DFT results

InGeS3 (space group C2/m, no. 12), atomically thin sheet, 2 layers; MS-PBEl; electron affinity 4.58 eV
AlIn2NP2 (space group P1, no. 1), S_N center (next to 4 In), 1 in 4; DFT-r2SCAN (remark: doubtful); substitution energy -1.47 eV
MnW4 (space group I4/m, no. 87); r²SCAN+rVV10; density of states within about 0.2 eV of the Fermi level 0.719 states/eV per atom; spin polarisation near the Fermi level 47.23 %; largest spin moment on one atom 2.732 μB
Ca2CuGe2 (space group C2/m); PET-OMAD-S (machine-learned potential); bulk modulus 58 GPa
Bi4As3 (space group R-3m), neutral C interstitial, 28-atom cell, Bi-rich; DFT-PBEsol; formation energy 2.87 eV
AlPd6Ta (space group P4/mmm, no. 123), Ag_Pd center (next to 4 Al and 8 Pd), 1 in 24; rMS-RPBEl; density of states within about 0.4 eV of the Fermi level 0.333 states/eV per atom
Rh5Si3 (space group Pbam, no. 55); WC; calculated band gap 0.00 eV
ZnGa2Se3Te (space group C2); SCAN; hole mass (harmonic mean over directions) 0.318 m_e
Co3Cu4 (space group R-3m); MACE-MPA-0 (machine-learned potential); shear modulus (Hill average) 71.86 GPa; Young's modulus (Hill average) 187.8 GPa; elastic constant C11 302.8 GPa; elastic constant C12 133.7 GPa; elastic constant C13 78.99 GPa; elastic constant C33 279.9 GPa
Y2Sb (space group I4/mmm, no. 139), (100) slab, 8.7 Å film; DFT-PBEsol; density of states within about 0.2 eV of the Fermi level 1.442 states/eV per atom
RhCrV2Ta2 (space group Pm, no. 6); DFT-HSE06; volume 14.5 Å³ per atom
Ti2HfSiO8 (space group Cmm2, no. 35), (010) slab, 9.7 Å film; DFT (LDA); ionization energy 7.25 eV
Ni3Co4 (space group Immm, no. 71), (110) slab, 6.0 Å film; DFT-PBEsol; density of states within about 0.2 eV of the Fermi level 1.123 states/eV per atom; spin polarisation near the Fermi level -73.02 %; largest spin moment on one atom 1.784 μB
Al2CuHf (space group P4/mmm, no. 123), Zr_Hf center, 1 in 8; DFT (LDA); density of states within about 0.4 eV of the Fermi level 0.381 states/eV per atom
SnCd3Se4 (space group I-42m, no. 121), (100) slab, 15.6 Å film; N12 (remark: doubtful: it includes the strain energy of another functional's geometry); surface energy 0.50 J/m²
ordered Ga0.5Al0.5P0.875As0.125 (space group P1, no. 1), neutral Al_Ga center (site 2 of 4), 32-atom cell, from the pure elements; SevenNet-0 (machine-learned potential); formation energy -0.45 eV
InPt8Ca3 (space group R3m, no. 160), Cd_In center, 1 in 4; DFT-HSE06 (remark: doubtful: it includes the strain energy of another functional's geometry); substitution energy 0.15 eV
TiS3 (space group P21/m), Ni substituting for S (site 2 of 3), 8.33% Ni; r²SCAN+rVV10; calculated gap between filled and empty levels 0.088 eV
InNi5P (space group P4/mmm, no. 123), neutral V_In center, 28-atom cell, from the pure elements; DFT-HSE06 (remark: doubtful: it includes the strain energy of another functional's geometry); formation energy 3.58 eV
Al5CoIr4 (space group P4/mmm, no. 123), (110) slab, 8.4 Å film; BEEF-vdW; work function 5.21 eV
perovskite SrIrO3 (space group Pnma), (001) surface, 8.3 Å film; DFT-r2SCAN; mean distance to the nearest neighbour 2.023 Å; distance between the film's outermost nuclei 8.073 Å; shortest distance between two atoms 1.780 Å
Ga2Pd3Mn (space group P4/mmm, no. 123), (110) slab, 6.6 Å film; DFT-r2SCAN; magnetic moment 0.78 μB per atom
lanthanum cobaltate (space group R-3c, no. 167), Y_La center, 1 in 8; DFT-r2SCAN; calculated widest gap near the Fermi level 0.576 eV; calculated gap between filled and empty levels 0.576 eV; vs experiment: undoped LaCoO3 (rhombohedral distorted perovskite, R-3c): band gap 0.6 eV
Ce2O2S (space group P-3m1, no. 164); r²SCAN+D3(BJ); density of states within about 0.2 eV of the Fermi level 1.015 states/eV per atom; largest spin moment on one atom 0.890 μB